Compound  Space group  Case  Method  Result  measured
tungsten molybdenum oxide (WMoO$_{4}$)  P-1, no. 2  -  HSE06  HSE06 band gap 0.00 eV  -
Hf6W2C7  P-3m1  -  r2SCAN  cell volume per atom 12.4 Å³ per atom  -
Mn-Ru-Os compound MnRuOs  Amm2, no. 38  double counting: fixed, kelvin: 600  PBEsol+DMFT at 600 K with a fixed double counting  magnetic-ion contribution to the states at the poorer edge of the DMFT gap (0 if there is no gap or a wide band sets it) 0.0 %  -
silver selenide (Ag$_{2}$Se)  Pn-3m, no. 224  -  PBE  calculated minimum vertical gap between the valence and conduction bands 1.34 eV  Ag2Se (P212121): band gap 0.15 eV
PbBiO4  P4/mmm  -  r2SCAN  cell volume per atom 13.0 Å³ per atom  -
Sr2CoO3F  P4/nmm  -  PBE  formation enthalpy -2.38 eV/atom  -
K-Mg-Cd compound K$_{2}$MgCd$_{7}$  I4/mmm, no. 139  -  r2SCAN  calculated density 5.21 g/cm^3; energy above the convex hull of competing phases 41 meV/atom; cohesive energy 1.16 eV/atom; D(E$_{F}$) 0.33 per eV per atom  -
sodium titanium vanadium oxide (NaTi$_{2}$VO$_{6}$)  C2/m, no. 12  element: Na  r2SCAN+U  voltage averaged over the extraction of all sodium 2.51 V  -